DFT results

GaBr2O4(ClO2) (P1) (gap: HSE06, wavelength: 589, thickness: 500) was studied in r²SCAN with independent particles and HSE06's gap, at long wavelengths, where its static refractive index in the independent-particle approximation equals 1.75 and its long-wavelength birefringence in the independent-particle approximation equals 0.398.
Ga2SnO4 (Ama2) (no spin) was studied in r²SCAN, where its computed Eg^dir equals 2.79 eV.
Within r²SCAN, orthorhombic K2Te3 (potassium telluride) (Pnma) is found to have a volume per atom of 38.3 Å3/atom. Experimentally, it has a volume of 37.70 Å³/atom (diffraction).
orthorhombic SrTeS3 (P212121) (temperature: 300) was studied in r²SCAN, where its lattice thermal conductivity along the most conductive direction at 300 K (BTE, r2SCAN) equals 0.53 W/(m K), its r2SCAN BTE phonon thermal conductivity κph in the direction of poorest heat conduction at 300 K equals 0.46 W/(m K), its highest-to-lowest directional ratio of lattice thermal conductivity κl at 300 K obtained by solving the BTE with r2SCAN force constants equals 1.16, its isotopically pure average lattice thermal conductivity at 300 K (r2SCAN, BTE) equals 0.51 W/(m K), its mean fractional phonon linewidth ⟨Γ/ω⟩ at T = 300 K from r²SCAN equals 5.4 % and its relative coherence contribution to the lattice thermal conductivity at 300 K (r2SCAN) equals 33 %.
Within r²SCAN, orthorhombic intermetallic Ca2Pt2Al (Immm) is found to have a volume per atom of 21.2 Å3/atom.
Within r²SCAN+rVV10, orthorhombic ThAsTe2 (Cmcm) is found to have a density ρ of 8.13 g/cc, an E_compound − E_competing phases of 116 meV per atom, a crystal binding energy relative to isolated atoms of 4.58 eV/atom and a total DOS at the Fermi energy of 0.29 per eV per atom.
Within r²SCAN+rVV10, rhombohedral NiO2 (nickel oxide) (R-3m) is found to have a net spin moment of 0.00 μ_B/atom.
Within r²SCAN, rhombohedral La3GaN (lanthanum gallium nitride) (R-3c) is found to have a 300 K resistivity of 8-nm-wide square nanowires calculated with the r²SCAN functional of 89.4 micro-ohm cm.
rhombohedral Hg6B4O9 (R3) was studied in HSE, where its computed E_gap equals 3.88 eV.
Within r²SCAN, rhombohedral NaVO3 (sodium vanadium oxide) (R3c) (remark: without LO-TO splitting) is found to have a highest optical phonon frequency at Γ of 935 cm^-1.
Within r²SCAN+rVV10, orthorhombic K2GeO2 (P212121) is found to have a net spin moment of 0.00 μ_B/atom.
Within r²SCAN, trigonal SnI2 (tin iodide) (P-3m1) is found to have a maximum eigenvalue of the hole effective-mass tensor of 1.01 m_0, an energy separation between the highest and second-highest valence bands at the VBM k-point of 1.42 eV, a minimum interband spacing to the next-higher band over near-edge electron states of 0.64 eV, a minimum VB1–VB2 splitting over states near the VBM of 1.30 eV and an electron effective mass averaged in the layer plane from r2SCAN of 0.27 m_0.
Within r²SCAN, cubic KPtAs (potassium platinum arsenide) (P213) is found to have a ρ(300 K) of 45.4 micro-ohm cm.
Within r²SCAN, hexagonal intermetallic BaPd3Be2 (P6/mmm) is found to have a density ρ of 8.01 g/cc, a crystal binding energy relative to isolated atoms of 4.19 eV/atom and a total DOS at the Fermi energy of 0.317 per eV per atom.
Within r²SCAN, hexagonal intermetallic SrNi2 (P6/mmm) is found to have a volume per atom of 19.8 Å3/atom.
Within r²SCAN, for the best-conducting or the mean polarisation, trigonal Mg3Pd3InSb2 (magnesium palladium indium antimonide) (P3m1) is found to have a first plasmon energy Ep (best-conducting or mean polarisation) of 2.49 eV.